[SevenNet-0 (machine-learned potential)] Sn2SSe (No. 166): volume = 26.4 Å³ per atom
[PBEsol] C5Si7 (No. 156), P = 6 GPa (remark: doubtful: the k-mesh, or the interpolation on it, may be too coarse): density of states within about 0.4 eV of the Fermi level = 0.215 states/eV per atom
[rev-vdW-DF2] HfSnS4 (P3m1): formation energy = -1.12 eV per atom
[PET-OMat-S (machine-learned potential)] fcc ScH2: volume = 9.1 Å³ per atom; vs measured: volume 9.12 Å³/atom (diffraction)
[LDA] In4Al4As3Sb5 (No. 25) (remark: doubtful: the gap is so narrow that the bands may be crossed or inverted): calculated smallest direct gap = 0.122 eV
[PBE] Ga3Al4P4As3 (No. 8), keeping the In3Al4P4As3 lattice: electron effective mass = 0.06 electron masses
[PBEsol] HfSiC2 (No. 186): hole mass (harmonic mean over directions) = 0.404 m_e
[PBEsol] Nd2HgSnO6 (P4/mmm): density of states within about 0.2 eV of the Fermi level = 0.765 states/eV per atom, spin polarisation near the Fermi level = 92.87 %, largest spin moment on one atom = 3.146 μB
[LDA] BiInSeTe2, 2D form: hole mass (harmonic mean over directions) = 0.229 m_e, mean in-plane Young's modulus of the sheet = 40.99 N/m
[PBE] YCr2Ni3 (No. 191): volume = 14.7 Å³ per atom
[PET-OMat-S (machine-learned potential)] V2CN (P4/mmm): formation energy = -0.75 eV per atom
[PET-MAD-S 1.6+D3(BJ) (machine-learned potential)] Rb2PdC2 (No. 164), -1.5% isotropic strain within the (0001) plane: energy relative to the unstrained cell = 2.351 meV/atom, mean in-plane stress, positive in tension = -1.024 GPa
[PBE+D3(BJ)] AgInCl4 (C2/m), +1.5% biaxial strain in the (100) plane: lowest optical phonon at the zone centre (negative if imaginary) = 30.96 cm⁻¹, mean electronic relative permittivity = 3.583, long-wavelength refractive index (mean over directions) = 1.893
[r²SCAN+D4] GdBi (Fm-3m), +0.8% biaxial strain in the (111) plane: largest spin moment on one atom = 6.795 μB, energy relative to the unstrained cell = 0.974 meV/atom, mean in-plane stress, positive in tension = 0.698 GPa
[PBEsol] AuCu2Sn (No. 187): density of states within about 0.2 eV of the Fermi level = 0.412 states/eV per atom, mean Fermi velocity = 9.641 10⁵ m/s
[GW (G0W0 from PBE)] tetragonal PbTiO3 (No. 99), +3% strain along [110], no Poisson relaxation: calculated band gap = 3.75 eV